Compound  Space group  Case  Method  Remark  Result  observed
ordered PbS0.5Se0.25Te0.25  -  2D form  PBEsol  doubtful  ionization energy 4.24 eV  -
Cd2Bi2Se5  P-3m1  -  r2SCAN+rVV10  -  calculated smallest direct gap 0.642 eV  -
WSSe  -  2D form, both in-plane lattice constants changed by +0.75%  PBEsol  -  mean distance to the nearest neighbour 2.448 Å; height between the outermost atoms 3.225 Å; shortest distance from S to its first shell of neighbours 2.410 Å; longest distance from S to its first shell of neighbours 2.410 Å  -
K4ZnAs2  C222_1  -  r2SCAN  -  formation energy -0.58 eV/atom  -
Mn2CoPdGe2  P-6m2  with the lattice vectors of Mn2CoNiGe2  PBE  -  density of states within about 0.2 eV of the Fermi level 0.716 states/eV per atom; spin polarisation near the Fermi level -19.44 %; largest spin moment on one atom 2.530 μB  -
SrAl2SnO6  R32  -  PBE  -  formation energy -2.43 eV/atom  -
NaLaPb2O6  I-42m  -  mBJ  -  mean electron effective mass 0.27 m_e  -
Zn2STe  P3m1  -  PBEsol  -  elastic constant C33 115.6 GPa; elastic constant C44 22.59 GPa; Poisson's ratio (Hill average) 0.305; longitudinal speed of sound in a polycrystal 4.336 km/s; transverse speed of sound in a polycrystal 2.295 km/s; elastic Debye temperature 266.8 K  -
RuTaO4  Cmmm  -  SevenNet-l3i5 (machine-learned potential)  -  bulk modulus 251 GPa  -
ZrMn6Al3As3  P-6m2  -  PET-OMat-S (machine-learned potential)  without LO-TO splitting  highest zone-center phonon frequency 414 cm-1  -
Ru2CoNiSi8  Cm  +1% [010] uniaxial strain  PET-OMat-S (machine-learned potential)  -  volume 13.9 Å³/atom  -
Th3Al2  P4/mbm  under biaxial strain of +1.5% in the (001) plane  PET-MAD-S 1.6 (machine-learned potential)  -  lowest optical phonon at the zone centre (negative if imaginary) 47.09 cm⁻¹  -
AlGa2P3  I-4m2  -  PBEsol  -  formation energy -0.46 eV/atom  -
1T-tantalum diselenide  -  -  r2SCAN+rVV10  -  volume 22.2 Å³/atom  TaSe2 (P63/mmc): volume = 21.67 Å³/atom (diffraction)
CdCoO3  P4/mmm  -  WC  -  net magnetic moment 0.47 μB/atom  -
cubic barium titanate  Pm-3m  under biaxial strain of +2.4% in the (001) plane  GW (G0W0 from PBE)  -  calculated band gap 2.80 eV  unstrained BaTiO3 (Pm-3m): band gap = 3.41 eV (thermal gap from high-temperature equilibrium conductivity (above 600 C), conductivity minimum vs PO2)
bismuth titanate  C2/m  -  LDA  -  mean electron effective mass 0.43 m_e  -
tetradymite-type Sb2SeTe2  -  under biaxial strain of +0.75% in the (0001) plane  MACE-MPA-0+D3(BJ) (machine-learned potential)  without LO-TO splitting  highest zone-center phonon frequency 177 cm-1  unstrained Sb2SeTe2 (rhombohedral tetradymite-type, R-3m): highest zone-centre phonon = 168 cm⁻¹ (300 K, polarised micro-Raman)
Ti2GeSi3  P2/c  +2% biaxial strain in the (001) plane, other dimensions held  PBEsol  -  density of states within about 0.4 eV of the Fermi level 0.361 states/eV per atom; energy relative to the unstrained cell 11.50 meV/atom; mean in-plane stress, positive in tension 6.195 GPa  -
Y3GaC  Pm-3m  -  SevenNet-l3i5 (machine-learned potential)  -  formation energy -0.52 eV/atom  -
Rb2KFe2F7  I4/mmm  -  PBE+U  -  formation energy -2.83 eV/atom  -
Ga3InO6  Cm  at 5 GPa  PBE  -  longest distance from In to its first shell of neighbours 2.195 Å; change in volume -3.295 %  -
HfZrTiO6  P3m1  -  r2SCAN  -  formation energy -3.55 eV/atom  -
In2Cu  Fm-3m  -  LDA  -  volume 19.5 Å³/atom  -